Calculated properties

crystal & symmetry & case & theory & remark & result & observed \\
\hline
Pb₃MgSe₂Te₂ & R3m, no. 160 & - & PET-OMat-S (machine-learned potential) & - & heat of formation -0.6 eV atom⁻¹ & - \\
AgSn2 & R-3m & - & HSE06 & - & heat of formation 0.1 eV atom⁻¹ & - \\
La₂AuCu & P4/mmm, no. 123 & - & PET-OMat-S (machine-learned potential) & - & volume 26 Å3/atom & - \\
MgGeN₂ & I-42d, no. 122 & - & HSE06@PBE & - & calculated minimum direct band gap 3.895 eV & MgGeN2 (Pna21): band gap 4.28 eV (film, optical transmittance) \\
Sc₂ZrAlN & P4/mmm, no. 123 & - & MACE-MPA-0 (machine-learned potential) & - & lowest zone-centre optic mode frequency (negative when imaginary) 137.1 1/cm & - \\
Mo₃Au₂ & I4/mmm, no. 139 & - & GGA-PBEsol & - & volume 16 Å3/atom & - \\
ScWB₂ & Amm2, no. 38 & - & SevenNet-l3i5 (machine-learned potential) & - & heat of formation -0.6 eV atom⁻¹ & - \\
ordered InP₀.₂₅As₀.₅Sb₀.₂₅ & R3m, no. 160 & - & GFN1-xTB (tight binding) & - & volume 29 Å3/atom & - \\
In₃ScAl₂Sb₆ & Pmm2, no. 25 & - & r²SCAN & - & average electron effective mass 0.38 m_0 & - \\
LaAu₂AgZn₂ & P-3m1, no. 164 & using the SrAu₂AgZn₂ cell parameters & HSE06 & - & density of electronic states g(E) within roughly 0.2 eV on either side of the Fermi level 0.516 states/eV per atom & - \\
Na₂Li₂TiO₄ & C2/m, no. 12 & - & GGA-PBEsol & - & volume 11 Å3/atom & - \\
CsRbTeF₆ & P3, no. 143 & - & GGA-PBEsol & - & heat of formation -2.5 eV atom⁻¹ & - \\
CsSnH & Ama2 & - & AM05 & - & lowest zone-centre optic mode frequency (negative when imaginary) 35.47 1/cm & - \\
Ti₂VW & Fm-3m, no. 225 & - & PET-OMat-S (machine-learned potential) & - & heat of formation 0.1 eV atom⁻¹ & - \\
Mo₂H & I4₁/amd, no. 141 & - & PET-MAD-S 1.6 (machine-learned potential) & - & lowest zone-centre optic mode frequency (negative when imaginary) 82.84 1/cm & - \\
Y₃C & Immm, no. 71 & - & PET-OMat-S (machine-learned potential) & - & lowest zone-centre optic mode frequency (negative when imaginary) 121.7 1/cm & - \\
Sr₂CrNbO₆ & C2/m, no. 12 & - & PET-OMat-S+D3(BJ) (machine-learned potential) & not the ground state & incompressibility 164 GPa & - \\
TiNbRu & I4mm, no. 107 & - & r²SCAN & - & volume 16 Å3/atom & - \\
LaSAt & C2/m, no. 12 & - & LDA & - & calculated VBM–CBM gap 2.2 eV & - \\
Mg₃CdHg₂Se₂Te₄ & P1, no. 1 & - & GGA-PBEsol & doubtful: it relaxed to a cell whose proportions differ from the given one's by over 8% & average electron effective mass 0.09 m_0 & - \\
Ti₄TaCo₃ & P4/mmm, no. 123 & +1.6% [110] uniaxial strain, lateral dimensions fixed & PET-OMat-S (machine-learned potential) & without LO-TO splitting & highest optical phonon frequency at Γ 297 1/cm & - \\
Ba3As2 & P-3m1 & - & WC & - & heat of formation -1.2 eV atom⁻¹ & - \\
ordered PbGe₀.₅Sn₀.₅ & Pmm2, no. 25 & - & GGA-PBEsol & - & density of electronic states g(E) within roughly 0.2 eV on either side of the Fermi level 0.249 states/eV per atom; Hill shear modulus 13.76 GPa; Hill-averaged Young's modulus 36.82 GPa; Voigt-Reuss-Hill Poisson ratio ν_VRH 0.338; v_L (polycrystal) 2.789 km s⁻¹; transverse elastic wave velocity in the polycrystal 1.379 km s⁻¹ & - \\
AuCoSe₂ & P6₃/mmc, no. 194 & - & PET-MAD-S 1.6 (machine-learned potential) & without LO-TO splitting & highest optical phonon frequency at Γ 315 1/cm & - \\
Cd6Hg2Se5Te3 & P3m1 & - & PET-OMat-S+D3(BJ) (machine-learned potential) & - & lowest zone-centre optic mode frequency (negative when imaginary) 12.45 1/cm & - \\
Pd₃Ga₂ & I4/mmm, no. 139 & - & PET-OMat-S (machine-learned potential) & - & volume 15 Å3/atom & - \\
AuInPd & R-3m & - & GGA-PBEsol & - & volume 19 Å3/atom & - \\
ordered In₀.₅Ga₀.₅S & Cm, no. 8 & - & LDA & - & heat of formation -0.6 eV atom⁻¹ & - \\
Zr₂TiNbGe₂ & P-4m2, no. 115 & - & GGA-PBEsol & - & density of electronic states g(E) within roughly 0.4 eV on either side of the Fermi level 0.611 states/eV per atom; highest Γ-point phonon frequency of the simulation cell 320.9 1/cm; formation energy referenced to the P4/nmm phases of ZrTiGe and ZrNbGe -14.19 meV atom⁻¹ & - \\
Ba₂SrNa & Cmmm, no. 65 & - & r²SCAN & - & density of electronic states g(E) within roughly 0.2 eV on either side of the Fermi level 1.288 states/eV per atom; ⟨v_F⟩ 2.578 10⁵ m/s; orientationally averaged unscreened plasma frequency 2.575 eV; direction-averaged resistivity scaling figure of merit (ρ_0λ) 26.73 10⁻¹⁶ Ω m² & - \\
Ti2MoSi & Ama2 & - & HSE06 & - & volume 15 Å3/atom & - \\
WGe5C6 & C222 & at 3 GPa & GGA-PBEsol & - & density of electronic states g(E) within roughly 0.4 eV on either side of the Fermi level 0.323 states/eV per atom & - \\